[HSE06 hybrid DFT] half-Heusler TaFeSb: calculated Eg^dir = 2.42 eV
[HSE06 hybrid DFT] CaBi2Se4 [R-3m]: calculated Eg^dir = 1.19 eV
[r2SCAN+rVV10] ordered Hg0.5Cd0.5Te0.5Se0.5 [I212121]: calculated Eg^dir = 0.20 eV
[HSE06+D3] K2NiF4-type Ba2SnO4: calculated Eg^dir = 5.09 eV, ρ = 6.85 g/cm3, formation energy with respect to competing phases = -28 meV per atom; vs expt.: Ba2SnO4 (I4/mmm): density 6.4 g/cm³ (nanostructure, experimental, nanocrystalline powder, hydrostatic in toluene)
[HSE06 hybrid DFT] Al2GeO5 [Pnnm]: calculated Eg^dir = 5.74 eV, ρ = 3.80 g/cm3, formation energy with respect to competing phases = 9 meV per atom
[HSE06 hybrid DFT] TbTaO4 [C2/c] (remark: 4f levels left out): calculated Eg^dir = 5.90 eV; vs expt.: band gap 4.0 eV (optical transmittance)
[HSE06 hybrid DFT] ordered Mg0.25Zn0.75Se [I-42m]: calculated Eg^dir = 2.68 eV
[HSE06 hybrid DFT] LiTbO2 [Pnma] (remark: 4f levels left out): calculated Eg^dir = 6.24 eV